Calculated properties

BaTa2O6 (Pbam, no. 55) was studied in r2SCAN meta-GGA, where its electron effective mass equals 2.66 mₑ.
BaSrWAlO6 (F-43m, no. 216) was studied in SG4, where its density of states N(E) averaged over approximately E_F ± 0.4 eV equals 0.424 states/eV per atom and its enthalpy of mixing ΔH_mix from the Fm-3m end members Ba2WAlO6 and Sr2WAlO6 equals 6.330 meV/atom.
Na2La4Ta2S11O (P1, no. 1) (at 3 GPa) was studied in r2SCAN meta-GGA (remark: without LO-TO splitting), where its ω_max(Γ) equals 647 cm⁻¹.
Within DFT (PBEsol), SrYAg2 (P4/mmm, no. 123) is found to have an incompressibility of 48 GPa.
Within r2SCAN meta-GGA, Mg2RuIn2Ga (C2/m) is found to have an enthalpy of formation of -0.1 eV atom⁻¹.
In2GaAlSe4 (C2) was studied in r2SCAN meta-GGA, where its shortest center-to-vertex distance in the Ga coordination polyhedron equals 2.424 Å and its maximum first-shell Ga–neighbour separation r_max equals 2.428 Å.
Within r2SCAN meta-GGA, Mg2ZnN2 (I4/mmm) (-1.2% biaxial strain in the (100) plane) is found to have a cell length c of 12.01 Å, a theoretical density of 4.067 g/cm^3, an average distance from each atom to its closest neighbor of 1.939 Å, a shortest center-to-vertex distance in the N coordination polyhedron of 1.819 Å, a maximum first-shell N–neighbour separation r_max of 1.819 Å and a lattice strain Δd/d_0 of the (100) planes of 0.314 %.
Within DFT (PBEsol), Ba2MgCdZn2Se6 (C2/m, no. 12) (+1.6% biaxial strain in the (010) plane) is found to have a frequency of the lowest Γ-point optical mode (negative values denote imaginary frequencies) of 35.56 cm⁻¹, a mean clamped-ion dielectric constant of 6.959 and a zero-frequency electronic refractive index (directional average) of 2.638.
CsClF6 (R-3m) (+1% uniaxial strain along [11-20]) was studied in HISS, where its calculated lowest direct band-gap energy E_dir equals 5.299 eV, its elastic strain energy equals 0.055 meV/atom and its applied uniaxial stress (σ > 0 for tension) equals 0.089 GPa.
Within MS2, LaSc3S4 (Pm-3m, no. 221) (+1.5% biaxial strain in the (001) plane, other dimensions held) is found to have a calculated E_gap of 0.0 eV.
Ba2SrCaSb2 (P-4m2) was studied in HSE06 hybrid DFT, where its V/N equals 39 Å^3/atom.
WTaC2 (Pmm2) was studied in RPA@r2SCAN, where its enthalpy of formation equals -0.2 eV atom⁻¹.
Within MN12-SX, Rh5Al3 (Cmmm, no. 65) is found to have a calculated E_gap of 0.0 eV.
TiOs2Sn (Fm-3m, no. 225) (on the lattice of TiOs2Ge) was studied in HLE17, where its density of states N(E) averaged over approximately E_F ± 0.2 eV equals 0.041 states/eV per atom.
HfTeH2 (I4mm, no. 107) was studied in DFT (PBEsol), where its V/N equals 15 Å^3/atom.
Ba3NiO4 (I4/mmm) (on the lattice of Ba3PtO4) was studied in r2SCAN meta-GGA, where its frequency of the lowest Γ-point optical mode (negative values denote imaginary frequencies) equals 34.04 cm⁻¹.
Within TM, HfZrMn4 (F-43m, no. 216) (+1% uniaxial strain along [110], other dimensions held) is found to have a density of states N(E) averaged over approximately E_F ± 0.2 eV of 0.921 states/eV per atom, a spin polarization P close to the Fermi level of 40.92 % and a maximum atom-resolved spin moment of 1.105 Bohr magnetons.
Within SevenNet-l3i5 (machine-learned potential), PtNi5Sn2 (I4/mmm, no. 139) is found to have a modulus of rigidity (Hill average) of 53.62 GPa, a Hill Young's modulus E_H of 144.4 GPa, a stiffness matrix element C11 of 239.2 GPa, a stiffness matrix element C12 of 114.5 GPa, a stiffness matrix element C13 of 127.6 GPa and a stiffness matrix element C33 of 194.4 GPa.
MoPt2 (Immm, no. 71) (-0.5% uniaxial strain along [100]) was studied in DFT (PBEsol), where its frequency of the lowest Γ-point optical mode (negative values denote imaginary frequencies) equals 111.0 cm⁻¹.
Within HSE06 hybrid DFT, layered LiNbO2 (remark: without LO-TO splitting) is found to have an ω_max(Γ) of 734 cm⁻¹.
ZrZnCu (P-6m2) was studied in r2SCAN meta-GGA, where its density of states N(E) averaged over approximately E_F ± 0.2 eV equals 0.600 states/eV per atom, its ⟨v_F⟩ equals 4.547 10⁵ m/s, its direction-averaged ω_p equals 4.832 eV, its c-axis Drude plasma frequency equals 6.978 eV, its direction-averaged ρλ equals 10.84 10⁻¹⁶ Ω m² and its ρ_0λ within the basal plane equals 21.04 10⁻¹⁶ Ω m².
Within r2SCAN meta-GGA, In2Al2PBi3 (P3m1, no. 156) (on the lattice of In2Al2PSb3) is found to have a frequency of the lowest Γ-point optical mode (negative values denote imaginary frequencies) of 15.61 cm⁻¹.
Within CHGNet 0.3.0 (machine-learned potential), D022 TaPd3 (+3% biaxial strain in the (001) plane, other dimensions held) is found to have an elastic strain energy of 33.93 meV/atom and a mean in-plane stress σ_∥ (positive = tensile) of 10.91 GPa.
Within r2SCAN+SOC, YNaSSe (Cmmm, no. 65) is found to have a calculated lowest direct band-gap energy E_dir of 2.055 eV.
Tl2MgSiS4 (I-42m, no. 121) was studied in r2SCAN meta-GGA (remark: without LO-TO splitting), where its ω_max(Γ) equals 508 cm⁻¹.
Ta2NbS6 (Cm, no. 8) was studied in rVV10, where its incompressibility equals 53 GPa.
Within DFT (PBEsol), CsPbBr3 (I4/mcm, no. 140) is found to have a mean clamped-ion dielectric constant of 4.648 and a zero-frequency electronic refractive index (directional average) of 2.156.
In the lab, CaMoO4 (I41/a) shows a volume of 12.99 Å³/atom (298 K, diffraction). Within r2SCAN meta-GGA, powellite (CaMoO4) is found to have a V/N of 13 Å^3/atom.
Within HSE06 hybrid DFT, Ir2CoAl4 (R-3m) is found to have an incompressibility of 187 GPa.
In experiments on BaS2 (C2/c), the volume is 29.04 Å³/atom (diffraction). Within vdW-DF2, BaS2 (I4/mcm, no. 140) is found to have a V/N of 30 Å^3/atom.
HgInF5 (Cmcm, no. 63) was studied in r2SCAN+rVV10 (remark: doubtful: it includes the strain energy of another functional's geometry), where its enthalpy of formation equals -2.3 eV atom⁻¹.
Within OFR2, Fe6ZnGe (P4/mmm, no. 123) (-1.6% biaxial strain in the (001) plane) is found to have a density of states N(E) averaged over approximately E_F ± 0.2 eV of 0.450 states/eV per atom, a spin polarization P close to the Fermi level of -45.83 % and a maximum atom-resolved spin moment of 2.502 Bohr magnetons.